Crystal  Space group  Theory  Remark  Result  experiment
ZrWO₄  P2/c  r2SCAN+rVV10  -  largest atomic moment 0.75 μB; magnetisation 0.00 T; lead of parallel spins over the best other order -6 meV per magnetic atom  -
Ni2Te4Br  Cmcm  r2SCAN+rVV10  the magnetic order is undecided  largest atomic moment 0.44 μB; magnetisation 0.07 T; size of the spin polarisation at Fermi level 53 %; lead of parallel spins over the best other order 4 meV per magnetic atom  -
TiIrZn  P63/mmc  DFT-r2SCAN  the magnetic order is undecided  largest atomic moment 0.28 μB; magnetisation 0.09 T; size of the spin polarisation at Fermi level 12 %; lead of parallel spins over the best other order 2 meV per magnetic atom  -
nickel dioxide (NiO₂)  Pa3̄  DFT-r2SCAN  -  largest atomic moment 1.59 μB; magnetisation 0.00 T; lead of parallel spins over the best other order -28.5 meV per magnetic atom  -
LiSr₂Fe₂N₃  C2/c  DFT-r2SCAN  -  largest atomic moment 2.44 μB; magnetisation 0.00 T; lead of parallel spins over the best other order -423 meV per magnetic atom  -
Sc₁₆CrAl₄₇  I4/mmm  DFT-r2SCAN  the magnetic order is undecided  largest atomic moment 3.58 μB; magnetisation 0.04 T; size of the spin polarisation at Fermi level 3 %; lead of parallel spins over the best other order 1 meV per magnetic atom  -
Ti5VRh6  P4/mmm  DFT-r2SCAN  -  largest atomic moment 1.86 μB; magnetisation 0.00 T; size of the spin polarisation at Fermi level 0.00 %; lead of parallel spins over the best other order -32 meV per magnetic atom  -
hexagonal barium cobaltite  -  DFT-r2SCAN  the magnetic order is undecided  largest atomic moment 0.77 μB; magnetisation 0.18 T; size of the spin polarisation at Fermi level 100 %; lead of parallel spins over the best other order 2.4 meV per magnetic atom  ordered moment = 0.53 μB (hexagonal, chains of face-sharing CoO6 octahedra, for Co, neutron powder diffraction)
Na2PdF5  P21/c  r2SCAN+rVV10  -  largest atomic moment 0.56 μB; magnetisation 0.00 T; lead of parallel spins over the best other order -59 meV per magnetic atom  -
Mn₆AlGe  P4/mmm  r2SCAN+rVV10  -  largest atomic moment 3.59 μB; magnetisation 0.35 T; size of the spin polarisation at Fermi level 73 %; lead of parallel spins over the best other order -175 meV per magnetic atom  -
GdPdCu₄  F4̄3m  DFT-r2SCAN  -  largest atomic moment 7.11 μB; magnetisation 1.01 T; size of the spin polarisation at Fermi level 28 %; lead of parallel spins over the best other order 22 meV per magnetic atom  -
Mn₃As  Cmcm  DFT-r2SCAN  -  largest atomic moment 4.00 μB; magnetisation 0.00 T; size of the spin polarisation at Fermi level 0.00 %  -
BaLaZnRuO₆  P1  DFT-r2SCAN  -  largest atomic moment 1.53 μB; magnetisation 0.00 T; lead of parallel spins over the best other order -22 meV per magnetic atom  -
Li₇W₅O₁₆  Cm  DFT-r2SCAN  the magnetic order is undecided  largest atomic moment 0.16 μB; magnetisation 0.04 T; lead of parallel spins over the best other order -1 meV per magnetic atom  -
2H-tantalum ditelluride  -  rev-vdW-DF2  the magnetic order is undecided  largest atomic moment 0.13 μB; magnetisation 0.03 T; size of the spin polarisation at Fermi level 9 %; lead of parallel spins over the best other order 1 meV per magnetic atom  -
MoSi15F64  P-43m  rev-vdW-DF2  the magnetic order is undecided  largest atomic moment 0.95 μB; magnetisation 0.02 T  -
V₅Ge  P4₂/mmc  DFT-r2SCAN  the magnetic order is undecided  largest atomic moment 0.10 μB; magnetisation 0.04 T; size of the spin polarisation at Fermi level 1 %; lead of parallel spins over the best other order 0.0 meV per magnetic atom  -
Cu₂InO₄  I4₁/a  DFT-r2SCAN  -  largest atomic moment 0.56 μB; magnetisation 0.00 T  -
Sc3Ni2Ir  P-3m1  r2SCAN+rVV10  -  largest atomic moment 0.36 μB; magnetisation 0.02 T; size of the spin polarisation at Fermi level 7 %  -
Sr₂MnHfO₆  I4/m  DFT-r2SCAN  -  largest atomic moment 2.47 μB; magnetisation 0.00 T; lead of parallel spins over the best other order -18 meV per magnetic atom  -
YCu₃V₄O₁₂  Im3̄  DFT-r2SCAN  -  largest atomic moment 0.86 μB; magnetisation 0.12 T; size of the spin polarisation at Fermi level 100 %  -
Y₇Ni₄ScF₃₂  Cm  r2SCAN+U  the magnetic order is undecided  largest atomic moment 1.74 μB; magnetisation 0.00 T; lead of parallel spins over the best other order 0.0 meV per magnetic atom  -
Mn₄FeGa  C2/m  DFT-PBEsol  -  largest atomic moment 1.98 μB; magnetisation 0.00 T; size of the spin polarisation at Fermi level 0.00 %  -
CsGdZnTe3  Cmcm  DFT-r2SCAN  -  largest atomic moment 7.02 μB; magnetisation 0.00 T; lead of parallel spins over the best other order -2 meV per magnetic atom  -